Calculated properties

| compound | space group | experimental value | method | result |
|---|---|---|---|---|
| tetragonal CaCuGa3 | I4mm | - | DFT (r2SCAN) | highest vibration at Γ, without the longitudinal shift 233 cm⁻¹; lowest optical vibration 92 cm⁻¹; frequency of Ca in step with its own copies 152 cm⁻¹ |
| tetragonal SrAg2As2 | I4/mmm | - | r2SCAN+rVV10 | highest vibration at Γ, without the longitudinal shift 199 cm⁻¹; lowest optical vibration 18 cm⁻¹; frequency of Sr in step with its own copies 95 cm⁻¹ |
| KCu4Se3 | P4/mmm | - | r2SCAN+rVV10 | highest vibration at Γ, without the longitudinal shift 201 cm⁻¹; lowest optical vibration 47 cm⁻¹; frequency of K in step with its own copies 104 cm⁻¹ |
| CsAlMo2O8 | P-3m1 | - | DFT (r2SCAN) | highest vibration at Γ, without the longitudinal shift 1015 cm⁻¹ |
| rhombohedral KBrO3 | R3m | - | DFT (r2SCAN) | highest vibration at Γ, without the longitudinal shift 800 cm⁻¹; strongest Raman line between 700 and 1400 cm⁻¹ 800 cm⁻¹; scattering efficiency of the strongest Raman line between 700 and 1400 cm⁻¹ 418.7 10⁻⁹ per cm and steradian; scattering efficiency of all the Raman lines between 700 and 1400 cm⁻¹, longitudinal ones aside 713.0 10⁻⁹ per cm and steradian; share of the strongest Raman line between 700 and 1400 cm⁻¹ in the spectrum's area 48 % |
| tetragonal Li2LaP2 | I4/mmm | - | DFT (r2SCAN) | highest vibration at Γ, without the longitudinal shift 425 cm⁻¹; lowest optical vibration 141 cm⁻¹; root-mean-square frequency of the vibrations 272 cm⁻¹ |
| trigonal K3PdC2 | P-31m | - | DFT (r2SCAN) | highest vibration at Γ, without the longitudinal shift 1836 cm⁻¹; lowest optical vibration 33 cm⁻¹; root-mean-square frequency of the vibrations 482 cm⁻¹ |
| cubic LaPdH3 | Pm-3m | - | DFT (r2SCAN) | highest vibration at Γ, without the longitudinal shift 967 cm⁻¹; lowest optical vibration 68 cm⁻¹; frequency of H in step with its own copies 761 cm⁻¹ |
| tetragonal Cs2UO4 | I4/mmm | - | r2SCAN+rVV10 | highest vibration at Γ, without the longitudinal shift 670 cm⁻¹; frequency of the strongest infrared line 406 cm⁻¹; share of the strongest infrared line in the strength of all 57 %; strength of the strongest infrared line 3799 km/mol per formula unit; strength per volume of all the infrared lines 46.90 km/mol per Å³ |
| orthorhombic SiSe2 | Ibam | highest zone-centre phonon = 515 cm⁻¹ (bulk chain structure of edge-sharing tetrahedra, Raman) | r2SCAN+rVV10 | highest vibration at Γ, without the longitudinal shift 505 cm⁻¹; strongest Raman line between 120 and 400 cm⁻¹ 244 cm⁻¹; scattering efficiency of the strongest Raman line between 120 and 400 cm⁻¹ 1778.5 10⁻⁹ per cm and steradian; scattering efficiency of all the Raman lines between 120 and 400 cm⁻¹, longitudinal ones aside 2188.2 10⁻⁹ per cm and steradian; share of the strongest Raman line between 120 and 400 cm⁻¹ in the spectrum's area 52 % |
| monoclinic AlNbO4 | - | - | DFT (r2SCAN) | highest vibration at Γ, without the longitudinal shift 934 cm⁻¹; strongest Raman line between 120 and 400 cm⁻¹ 125 cm⁻¹; scattering efficiency of the strongest Raman line between 120 and 400 cm⁻¹ 61.7 10⁻⁹ per cm and steradian; scattering efficiency of all the Raman lines between 120 and 400 cm⁻¹, longitudinal ones aside 246.9 10⁻⁹ per cm and steradian; share of the strongest Raman line between 120 and 400 cm⁻¹ in the spectrum's area 6 % |
| LiMo2Al5 | P4/mmm | - | DFT (r2SCAN) | highest vibration at Γ, without the longitudinal shift 519 cm⁻¹; lowest optical vibration 153 cm⁻¹; root-mean-square frequency of the vibrations 304 cm⁻¹ |